DFT results

At the r2SCAN meta-GGA level, LuVPO (Pmma) shows a net magnetization of 0.00 μB per atom.

According to MS-B86bl, the manganese silicide Mn3Si4 (I4/mmm, no. 139) (alternating spin-up and spin-down (110) planes) has a net magnetization of 0.00 μB per atom.

According to HSE06 hybrid DFT, FeIr8 intermetallic (I4/mmm, no. 139) (+3% biaxial (001) strain at constant perpendicular cell length) has a net magnetization of 0.12 μB per atom.

At the DFT-LDA level, Cr4GaTe4Se4 (F-43m) (on the lattice of Mo4GaTe4Se4) (remark: doubtful: the smearing may have much effect on the result) shows a net magnetization of 0.06 μB per atom.

According to r2SCAN meta-GGA, BaFeSbO6 (P312, no. 149) (alternating spin-up and spin-down (10-10) planes) has a net magnetization of 0.00 μB per atom.

According to r2SCAN meta-GGA, HfCoPdIn intermetallic (P42/mmc, no. 131) (remark: doubtful) has a net magnetization of 0.36 μB per atom.

According to MS1, Fe2P2O7 (P21/c, no. 14) has a net magnetization of 0.73 μB per atom.

At the PBEsol+SOC level, VFeIr2 intermetallic (Pmmm, no. 47) shows a net magnetization of 0.62 μB per atom.

According to TASK, Hf3RuCo2 intermetallic (P-3m1, no. 164) has a net magnetization of 0.31 μB per atom.

According to SCAN+rVV10, the vanadium hydride VH4 (C2/c, no. 15) (in the SnH4 lattice) has a net magnetization of 0.20 μB per atom.

According to DFT (PBEsol), the barium iron rhodium oxide BaFeRhO6 (P312, no. 149) (P = 3 GPa) (remark: doubtful) has a net magnetization of 0.12 μB per atom.

At the TASK level, MnInAsSe (R3m) (remark: not the ground state) shows a net magnetization of 1.25 μB per atom.

According to rVV10+U, the rubidium uranium bromide Rb2UBr6 (Fm-3m, no. 225) has a net magnetization of 0.22 μB per atom.

At the DFT-LDA level, PdRu6Sn4 intermetallic (P3m1, no. 156) shows a net magnetization of 0.00 μB per atom.

At the DFT-LDA level, the manganese iron germanide MnFeGe2 (P4/mmm, no. 123) (under biaxial strain of -0.75% in the (100) plane) shows a net magnetization of 0.00 μB per atom.

According to r2SCAN meta-GGA, the cobalt germanide Co2Ge (Pnma, no. 62) has a net magnetization of 0.54 μB per atom.

At the rev-vdW-DF2 level, the zirconium vanadium tin selenide ZrV2SnSe8 (P-3m1, no. 164) (FM spin arrangement) shows a net magnetization of 0.18 μB per atom.

According to r2SCAN meta-GGA, SrBiFeNbO6 (R3, no. 146) (under biaxial strain of -1.5% in the (0001) plane) has a net magnetization of 0.40 μB per atom.

According to DFT-LDA, Co5Al3 intermetallic (Cmmm, no. 65) has a net magnetization of 0.42 μB per atom.

Experiment gives FePt (P4/mmm) at ambient pressure a net moment of 1.7 μB/atom. At the HSE06 hybrid DFT level, L10 FePt (P = 4 GPa) shows a net magnetization of 1.80 μB per atom.

At the HSE06 hybrid DFT level, the rubidium chromium vanadium chloride RbCrVCl6 (P-31c, no. 163) (under biaxial strain of +0.5% in the (0001) plane) shows a net magnetization of 0.67 μB per atom.

According to HSE06 hybrid DFT, a nanosheet of CrOCl (ΔL/L_0 = +1% along the in-plane direction orthogonal to a shortest lattice vector, other dimensions clamped) has a net magnetization of 1.00 μB per atom.

According to MS-B86bl, LaMnAl6 (P4/mmm) (spins alternating (001) planes) has a net magnetization of 0.00 μB per atom.

According to WC, CoPt2Ni5 intermetallic (I4/mmm, no. 139) has a net magnetization of 0.70 μB per atom.